DFT-LDA run on tetragonal ordered KCl₀.₅Br₀.₅ (P4/mmm, tetragonal), constrained to the Tl₂ClBr lattice finished: calculated minimum direct band gap = 4.312 eV
DFT (PBEsol) run on orthorhombic CoGe₂Pd (Pmn2₁, orthorhombic) finished: cell length a = 3.402 Å, b = 5.498 Å, cell parameter along the c axis = 6.099 Å, density = 9.043 g/cm^3, mean nearest-neighbour distance = 2.381 Å, shortest Pd nearest-neighbour distance = 2.376 Å
PBE+D3(BJ) run on rock salt PSn (Fm3̄m, cubic), uniaxial [001] strain of +3% finished: volume = 21.9 Å³ per atom
r2SCAN meta-GGA run on hcp Co, under biaxial strain of +2.4% in the (0001) plane finished: calculated band-gap energy = 0.00 eV [measured: unstrained Co (P63/mmc): band gap 0 eV (a metal, no gap)]
DFT (PBE) run on rhombohedral MoN₅Ti₄ (R3̄m, rhombohedral), under biaxial strain of -1% in the (0001) plane finished: volume = 9.6 Å³ per atom
PBEsol+D3 run on trigonal H₄Mg₃O₅ (P3̄m1, trigonal) finished: m_e* = 0.42 m₀
AM05 run on monoclinic CoPd₃Si₄ (Pm, monoclinic), under biaxial strain of +2.4% in the (001) plane (remark: doubtful: it includes the strain energy of another functional's geometry) finished: strain energy = 15.12 meV/atom
DFT (PBE) run on YLuO3 (P3m1), P3m1 order with 50% unlike pairs finished: volume = 13.4 Å³ per atom
DFT (PBEsol) run on tetragonal C₅HfSi₄ (I4̄m2, tetragonal) (remark: without LO-TO splitting) finished: highest optical phonon frequency at Γ = 862 cm⁻¹
DFT (PBE) run on Mo6PtAl (Pm-3), +1.5% uniaxial strain along [110] finished: DOS within ~0.2 eV of E_F = 0.547 states/eV per atom
MS2 run on tetragonal FeO (I4̄m2, tetragonal), at a pressure of 4.5 GPa finished: net spin moment = 0.00 μB/atom
DFT (PBEsol) run on HfSSe, freestanding sheet, isotropic in-plane strain of +0.5% finished: lowest q = 0 optical phonon frequency ν_opt (minus sign if imaginary) = 107.5 cm⁻¹
DFT (PBEsol) run on L12 FeNi₃ finished: DOS within ~0.2 eV of E_F = 0.757 states/eV per atom, spin polarisation of the electronic states near the Fermi level = -58.88 %, highest spin magnetic moment among all atomic sites = 2.828 μB [measured: ordered moment 2.97 μB (for Fe, neutron diffraction)]
PET-OMAD-S (machine-learned potential) run on tetragonal CdCu₂Se₄Si (I4̄, tetragonal), under biaxial strain of +2.4% in the (001) plane, other dimensions fixed finished: strain energy = 10.63 meV/atom, mean in-plane stress (negative in compression) = 3.022 GPa
DFT (PBE) run on hexagonal ordered Zr₀.₅Ti₀.₅Ge (P6̄m2, hexagonal) finished: density = 6.175 g/cm^3, mean nearest-neighbour distance = 2.651 Å, cell length a = 3.965 Å, cell parameter along the c axis = 5.617 Å, mean distance between the Ge site and its first-shell neighbors = 2.616 Å
AM05 run on rhombohedral GaInO₃ (R32, rhombohedral), uniaxial [0001] strain of +1.5% finished: calculated band-gap energy = 1.54 eV [measured: unstrained GaInO3 (β-Ga2O3 type, C2/m): band gap 3.3 eV (approximate)]
DFT (PBE) run on orthorhombic ordered Cd₀.₈Hg₀.₂Se₀.₄Te₀.₆ (Imm2, orthorhombic), under biaxial strain of -1% in the (100) plane finished: volume = 33.8 Å³ per atom
HSEsol run on InAlN2 (P3m1) finished: calculated band-gap energy = 2.05 eV [measured: Al0.5In0.5N (alloy, wurtzite, P63mc): optical gap 2.56 eV (film, sputtered on sapphire, degenerate n-type 10^20-10^21 cm-3, Burstein-Moss shifted)]
PET-OMat-S+D3(BJ) (machine-learned potential) run on Ge3Si3N8 (P-6), +0.75% biaxial strain in the (0001) plane finished: volume = 11.5 Å³ per atom
DFT (PBEsol) run on ScInSe3 (I-4m2), +1.5% biaxial strain in the (001) plane finished: strain energy = 3.381 meV/atom, mean in-plane stress (negative in compression) = 1.463 GPa
DFT (PBEsol) run on cubic AgCsMoS₄ (F4̄3m, cubic) finished: heat of formation = -0.47 eV per atom
DFT-LDA run on orthorhombic CuNi (Pmma, orthorhombic) (remark: doubtful: it includes the strain energy of another functional's geometry) finished: energy relative to the ordered P6̄m2 structure = 29.41 meV/atom
rev-vdW-DF2 run on orthorhombic GeS finished: density = 4.155 g/cm^3, mean nearest-neighbour distance = 2.458 Å, cell length a = 10.60 Å, b = 3.685 Å, cell parameter along the c axis = 4.284 Å, shortest interatomic distance involving Ge = 2.458 Å [measured: density 4.24 g/cm³ (orthorhombic), a = 10.47, b = 3.641, c = 4.297 Å (diffraction, on the paper's own axes)]
DFT (PBEsol) run on monoclinic As₆Mo₂TaW (Cm, monoclinic), uniaxial [010] strain of +1.5% finished: DOS within ~0.2 eV of E_F = 0.425 states/eV per atom, strain energy = 1.191 meV/atom, applied uniaxial stress (σ > 0 for tension) = 1.844 GPa
SevenNet-0 (machine-learned potential) run on tetragonal BiK₂S₆Ta (P4/mmm, tetragonal) finished: incompressibility = 40 GPa
HSE06@PBE run on monoclinic In₂Mg₃N₄ (C2/c, monoclinic) finished: calculated minimum direct band gap = 1.110 eV
PBE+U run on cubic Eu₁₂PbRh₆ (Im3̄, cubic) finished: heat of formation = -0.28 eV per atom
r²SCAN+rVV10 run on monoclinic CdO₆Sn₅ (Cm, monoclinic) (remark: doubtful: it includes the strain energy of another functional's geometry) finished: heat of formation = -1.43 eV per atom
HSE06 hybrid DFT run on orthorhombic BiO₆Pb₂Sc (Amm2, orthorhombic) finished: calculated band-gap energy = 0.64 eV
revPBE run on tetragonal F₄GaK (I4̄m2, tetragonal) finished: heat of formation = -2.55 eV per atom
rSCAN run on trigonal Al₂Au₃Cu₂Pd₂ (P3m1, trigonal) finished: DOS within ~0.2 eV of E_F = 0.323 states/eV per atom
DFT (PBE) run on monoclinic Si₂TaTi (P2₁/m, monoclinic) finished: DOS within ~0.2 eV of E_F = 0.532 states/eV per atom